How well do first-principles methods describe Gd3RuO7 (Cmcm)?

Volume. Calculations give 13.09 Å³/atom with r²SCAN, 13.45 Å³/atom with PBE+U, 12.9 Å³/atom with r2SCAN+rVV10, 13.38 Å³/atom with PET-OMat-S (machine-learned potential) and 12.84 Å³/atom with GGA-PBEsol. Experiment gives 13.11 Å³/atom (diffraction).